First-principles data

GeSi5C6 (P31m), +0.5% biaxial strain in the (10-10) plane by DFT (PBE) => atomic volume 10.9 Å^3/atom
MnP-type PtSi, (001)-plane biaxial strain: -1% by SevenNet-0 (machine-learned potential) => atomic volume 15.3 Å^3/atom [observed: unstrained PtSi (Pnma): volume = 14.95 Å³/atom (diffraction)]
face-centered cubic Pt by r2SCAN+rVV10 => atomic volume 15.2 Å^3/atom [observed: volume = 15.08 Å³/atom (diffraction)]
AlGa2N4Sb (#111) by DFT (PBEsol) => atomic volume 12.8 Å^3/atom
K2PtCl6-type Cl6Rb2W by DFT (PBE) => atomic volume 29.4 Å^3/atom [observed: volume = 27.42 Å³/atom (293 K, diffraction)]
rutile-type O2W by RPBE => atomic volume 11.4 Å^3/atom [observed: O2W (P21/c): volume = 11.09 Å³/atom (diffraction)]
AlGaLa2O6 (#127) by DFT (PBEsol) => atomic volume 11.2 Å^3/atom
KSbSn (#186) by r2SCAN meta-GGA => atomic volume 36.9 Å^3/atom [observed: volume = 35.89 Å³/atom (diffraction)]
GaIn2N4Sc (#8), pressure: 7.5 GPa by PET-OMAD-S (machine-learned potential) => atomic volume 13.4 Å^3/atom
L12 Co3Ta, (111)-plane biaxial strain: -1.5% by DFT (PBEsol) => atomic volume 11.3 Å^3/atom [observed: unstrained Co3Ta (Pm-3m): volume = 12.36 Å³/atom (diffraction)]
Ga3AlIn2N6 (P31m), -1.5% uniaxial strain along [1-100] by PET-OMat-S+D3(BJ) (machine-learned potential) => atomic volume 12.5 Å^3/atom
ordered NbAs0.25P0.75 (#5), ε_[010] = +2.4%, uniaxial by PET-OMat-S (machine-learned potential) => atomic volume 16.8 Å^3/atom
YAgSb2 (P4/nmm) by SevenNet-l3i5 (machine-learned potential) => atomic volume 24.8 Å^3/atom
GaO6Sr2Ta (#225) by DFT (PBE) => atomic volume 12.7 Å^3/atom [observed: GaO6Sr2Ta (I4/m): volume = 12.27 Å³/atom (298 K, diffraction)]
AlNb (#65) by WC => atomic volume 16.5 Å^3/atom
NbO4Sb (#33), (001)-plane biaxial strain: -1% by DFT (PBEsol) => atomic volume 13.2 Å^3/atom [observed: unstrained NbO4Sb (Pna21): volume = 13.47 Å³/atom (diffraction)]
Ca2HfO6Zr (#225) by DFT (PBE) => atomic volume 14.0 Å^3/atom
shandite-type Co3S2Sn2, (0001)-plane biaxial strain: +1% by DFT (PBE) => atomic volume 16.0 Å^3/atom [observed: unstrained Co3S2Sn2 (R-3m): volume = 15.54 Å³/atom (diffraction)]
AlGaPSb (#156) by MACE-MPA-0 (machine-learned potential) => atomic volume 25.0 Å^3/atom
ordered HgS0.6Se0.4 (#160), (0001)-plane biaxial strain: +1% by PW91 => atomic volume 28.8 Å^3/atom
bcc Mo by DFT (PBE) => atomic volume 15.8 Å^3/atom [observed: volume = 15.57 Å³/atom (diffraction)]
CrB-type CaSi (Cmcm) by SevenNet-l3i5 (machine-learned potential) => atomic volume 23.8 Å^3/atom [observed: volume = 24.22 Å³/atom (diffraction)]
Cl5Cs2IPbSn (#47) by PET-MAD-S 1.6+D3(BJ) (machine-learned potential) => atomic volume 37.5 Å^3/atom
ε-InSe, (0001)-plane biaxial strain: +1% by PET-OMAD-S+D3(BJ) (machine-learned potential) => atomic volume 27.7 Å^3/atom